## BHfInIr₆ (#216)
DFT-PBEsol results
volume: 14.3 Å³/atom

## scandium bromide (#193), (11-20) face
r2SCAN+rVV10 results
surface energy: 0.11 J/m2

## Pb8Ti8O23 (Pm), (001) surface
r2SCAN+U results
remark: may be polar
surface energy: 0.90 J/m2

## Co3RhO6 (R3), temperature: 300, grain: 20
DFT-r2SCAN results
lattice thermal conductivity in its best direction at 300 K by the Boltzmann equation in r2SCAN: 62.50 W/(m K)
mean lattice thermal conductivity with one isotope of each element at 300 K by the Boltzmann equation in r2SCAN: 59.66 W/(m K)
share of the heat-carrying phonons' scattering that is by four-phonon collisions at 300 K by the Boltzmann equation in r2SCAN: 1.2 %
free path beyond which half of the heat is carried at 300 K by the Boltzmann equation in r2SCAN: 167.3 nm
lattice thermal conductivity along a at 300 K by the Boltzmann equation in r2SCAN: 58.17 W/(m K)
lattice thermal conductivity along b at 300 K by the Boltzmann equation in r2SCAN: 58.17 W/(m K)

## C₃Lu₂Sc₂ (#199), temperature: 600, bands: hse06, carriers: holes, doping: 19
strained cells' levels (r2SCAN, without spin-orbit coupling) results
holes' deformation potential: 1.6 eV

## FeSnW (#216)
DFT-r2SCAN results
net magnetic moment: 0.00 μB/atom

## BaCu₆O₄ (#60)
r2SCAN+U results
volume: 15.4 Å³/atom

## Ba₆Bi₃F₈Sr (#99)
r2SCAN+rVV10, for the best-conducting or the mean polarisation results
photon energy at which transitions between bands give an ε2 of 1 for the best-conducting or the mean polarisation: 3.54 eV
energy of the lowest plasmon for the best-conducting or the mean polarisation: 2.15 eV

## ordered Cs₁.₅Rb₀.₅Te₁.₅S₁.₅ (#1)
DFT-r2SCAN results
electronic permittivity by r2SCAN: 5.31

## B₃CaO₇Y (#35)
DFT-r2SCAN results
remark: without LO-TO splitting
highest zone-center phonon frequency: 1183 cm-1

## L12 Fe3Pt (Pm-3m)
DFT-r2SCAN results
net magnetic moment: 2.34 μB/atom
experiment: saturation moment per atom = 2.2 μB (Cu3Au (L1_2) type, ordered, extrapolated to 0 K, magnetization)

## NiSc₂Tc₃ (#166)
DFT-r2SCAN results
formation energy: -0.35 eV/atom

## Be₂Pt (#70)
DFT-r2SCAN results
shear modulus: 99.7 GPa
Young's modulus: 256 GPa

## TiW₃ (#166), (10-17) face
DFT-r2SCAN results
surface energy: 3.36 J/m2

## BaGa₃Ge₁₅In₅Sr₃ (#146), (2-1-13) face
DFT-r2SCAN results
remark: perhaps lowered by a distortion
surface energy: 0.71 J/m2

## AlFe₄Si₃ (#123), spin-orbit: if heavy
DFT-r2SCAN results
phonon-limited resistivity at 300 K along the best direction in r2SCAN, with any correction for spin-orbit coupling: 5.27 μΩ cm
ratio of the highest to the lowest resistivity by direction in r2SCAN, with any correction for spin-orbit coupling: 1.26
phonon-limited resistivity at 77 K by Ziman's formula in r2SCAN, with any correction for spin-orbit coupling: 0.36 μΩ cm
rise of the phonon-limited resistivity with temperature at 300 K in r2SCAN, with any correction for spin-orbit coupling: 0.435 % per K
Drude lifetime of the electrons at 300 K in r2SCAN, with any correction for spin-orbit coupling: 44.7 fs
plasma energy in r2SCAN, with any correction for spin-orbit coupling: 4.40 eV

## tetragonal platinum(II) sulfide
Boltzmann equation in r2SCAN results
share of the lattice thermal conductivity that is tunnelling between modes at 300 K by the Boltzmann equation in r2SCAN: 0.09 %
ratio of the best direction's lattice thermal conductivity to the worst's at 300 K by the Boltzmann equation in r2SCAN: 1.03
lattice thermal conductivity in its worst direction at 300 K by the Boltzmann equation in r2SCAN: 73.60 W/(m K)
mean width of the phonons, as a share of their frequency, at 300 K by the Boltzmann equation in r2SCAN: 0.21 %
mean lattice thermal conductivity in r2SCAN at 300 K: 75.0 W/(m K)

## MnNiSn (#63)
DFT-r2SCAN results
volume: 15.3 Å³/atom

## Ga₂Gd₄O₉ (#14), (001) face
DFT-r2SCAN results
surface energy: 1.12 J/m2

## GeSe (R-3m), (0001) surface
r2SCAN+rVV10 results
surface energy: 0.14 J/m2

## lead(IV) sulfide (#15)
r2SCAN+rVV10 results
formation energy: -0.36 eV/atom

## InLi₃P₂ (#137)
DFT-HSE06 results
calculated least direct gap: 1.77 eV
calculated band gap with spin-orbit coupling: 1.75 eV
density: 3.07 g/cm³
energy above competing phases: -42 meV/atom
experiment: InLi3P2 (I41/acd): band gap = 1.99 eV (powder, UV-Vis reflectance)

## Ca4DyO5 (P63/mmc)
DFT-r2SCAN results
shear modulus: 85 GPa
Young's modulus: 206 GPa

## B₄CLuTi₂ (#166)
phonons alone in r2SCAN, at 300 K results
mean free path of electrons at 300 K in r2SCAN: 16.8 nm

## Bi₅O₁₂Rb₁₁ (#8)
r2SCAN+rVV10 results
net magnetic moment: 0.00 μB/atom

## Al₂Co₄FeSc (#141)
DFT-PBEsol results
bulk modulus: 183 GPa

## ordered In₀.₂₅Al₀.₇₅Sb (#215)
r2SCAN+rVV10 results
lattice thermal conductivity in its best direction at 300 K by the Boltzmann equation in r2SCAN: 20.96 W/(m K)

## HfPbS₃ (#63)
r2SCAN+rVV10 results
volume: 22.6 Å³/atom
experiment: HfPbS3 (Pnma): volume = 23.40 Å³/atom (diffraction)

## aluminum monosulfide (#194)
DFT-HSE06 results
formation energy: -1.00 eV/atom

## Ir₂Si (#225)
DFT (LDA) results
shear modulus: 77 GPa
Young's modulus: 212 GPa

## HfN₄Sc₃ (#65)
r2SCAN+rVV10 results
width of the clear window above the lowest plasmon: 0.85 eV
width of the hyperbolic range of photon energy: 0.00 eV
chroma C*: 32
lightness L*: 34
redness a*: 0.00
yellowness b*: -32

## Be7SiN6 (P42/nnm)
DFT-r2SCAN results
net magnetic moment: 0.00 μB/atom